{"compound": "TiW", "space_group": "#11", "system": "+0.5% isotropic strain within the (001) plane", "method": "DFT-PBEsol", "lattice constant a [Å]": 2.759, "lattice constant b [Å]": 4.485, "lattice constant c [Å]": 5.201, "density [g/cm³]": 12.17, "mean distance to the nearest neighbour [Å]": 2.692, "shortest distance from W to its first shell of neighbours [Å]": 2.685}
{"compound": "CSi₇", "space_group": "#146", "method": "DFT-PBE", "volume [Å³/atom]": 15.9}
{"compound": "Ga₃AlP₂As₂", "space_group": "#8", "system": "uniaxial strain ∥ [001]: +0.75%", "method": "PBE+D3(BJ)", "energy relative to the unstrained cell [meV/atom]": 0.469, "uniaxial stress, positive in tension [GPa]": 0.908}
{"compound": "pyrochlore lanthanum dititanate", "method": "DFT-PBE", "computed smallest direct gap [eV]": 2.808, "lab value": "La2Ti2O7 (monoclinic perovskite, P21): band gap 3.8 eV"}
{"compound": "NaBiZr₂O₆", "space_group": "#99", "method": "DFT-PBE", "mean electron mass [m_e]": 0.94}
{"compound": "SnGe", "space_group": "#186", "system": "ε = +1.6% along [112̄0], all other strain components zero", "method": "DFT-PBE", "mean distance to the nearest neighbour [Å]": 2.697, "shortest distance from Ge to its first shell of neighbours [Å]": 2.697, "longest distance from Ge to its first shell of neighbours [Å]": 2.709}
{"compound": "scheelite zirconium germanate", "system": "uniaxial strain ∥ [001]: +2.25%", "method": "SevenNet-l3i5 (machine-learned potential)", "volume [Å³/atom]": 11.0, "lab value": "unstrained ZrGeO4 (I41/a): volume 10.41 Å³/atom (diffraction)"}
{"compound": "Zr₃N₂O₃", "space_group": "#63", "system": "uniaxial strain ∥ [001]: -1%", "method": "PBE0@PBE", "computed smallest direct gap [eV]": 5.259}
{"compound": "WSiO4", "space_group": "F-43m", "system": "at 1.5 GPa", "method": "DFT-PBE", "density of states within about 0.2 eV of the Fermi level [states/eV per atom]": 0.840}
{"compound": "MgTiO₃ (magnesium titanate)", "space_group": "#160", "method": "DFT-r2SCAN", "mean electron mass [m_e]": 0.47}
{"compound": "Pt2GeSi", "space_group": "P21/m", "system": "-1.5% biaxial strain in the (010) plane", "method": "SevenNet-0 (machine-learned potential)", "energy relative to the unstrained cell [meV/atom]": 1.807, "mean in-plane stress, positive in tension [GPa]": -1.186}
{"compound": "Sr₂PbTiO₆", "space_group": "#99", "method": "SevenNet-0 (machine-learned potential)", "remark": "doubtful: it relaxed to a cell whose proportions differ from the given one's by over 8%", "volume [Å³/atom]": 15.4}
{"compound": "CuAu-ordered Ga₂AsSb", "system": "Pm chemical order, 67% hetero-pairs", "method": "DFT-PBE", "density [g/cm³]": 5.201, "mean distance to the nearest neighbour [Å]": 2.565}
{"compound": "Ca2PbP2", "space_group": "P-4m2", "method": "MACE-MPA-0 (machine-learned potential)", "remark": "without LO-TO splitting", "top optical phonon [cm-1]": 234}
{"compound": "Hf₃WO₈", "space_group": "#65", "system": "-1% isotropic strain within the (001) plane", "method": "DFT-PBE", "lattice constant a [Å]": 6.754, "lattice constant b [Å]": 6.836, "lattice constant c [Å]": 6.399, "density [g/cm³]": 9.524, "mean distance to the nearest neighbour [Å]": 2.049, "shortest distance from Hf to its first shell of neighbours [Å]": 2.064}
{"compound": "NaLiY2S4", "space_group": "P-1", "system": "C2/m order", "method": "WC", "computed band gap [eV]": 2.07}
{"compound": "Mg₄SnZnO₆", "space_group": "#10", "system": "P = 4 GPa", "method": "PBEsol+D3(BJ)", "computed smallest direct gap [eV]": 1.305}
{"compound": "SmScNi₂Pb", "space_group": "#136", "method": "DFT-PBE", "volume [Å³/atom]": 19.6}
{"compound": "Sc₂V", "space_group": "#187", "method": "DFT-r2SCAN", "remark": "doubtful: it includes the strain energy of another functional's geometry", "energy of formation [eV/atom]": 0.20}
{"compound": "GaAlP₂", "space_group": "#115", "system": "+1.5% isotropic strain within the (001) plane", "method": "PBE+D4", "volume [Å³/atom]": 20.5}
{"compound": "CuMnSb", "space_group": "I-4m2", "system": "+2% uniaxial strain along [001], other dimensions held", "method": "DFT-PBEsol", "computed band gap [eV]": 0.00, "lab value": "unstrained CuMnSb (F-43m): band gap 0 eV (a metal, no gap)"}
{"compound": "BC8 tin", "system": "uniaxial strain ∥ [001]: +2%", "method": "DFT-PBEsol", "density [g/cm³]": 6.231, "mean distance to the nearest neighbour [Å]": 2.854, "shortest distance from Sn to its first shell of neighbours [Å]": 2.854, "longest distance from Sn to its first shell of neighbours [Å]": 2.863, "mean transverse strain [%]": -0.612, "lab value": "unstrained Sn (white tin, I41/amd): density 7.29 g/cm³ (288 K)"}
{"compound": "Cs₄RhAgC₄", "space_group": "#164", "method": "PET-OMat-S (machine-learned potential)", "energy of formation [eV/atom]": 0.19}
{"compound": "alpha-Si3N4", "space_group": "P31c", "system": "-1.5% uniaxial strain along [0001], other dimensions held", "method": "GFN1-xTB (tight binding)", "remark": "doubtful", "hole mass (harmonic mean over directions) [m_e]": 2.562}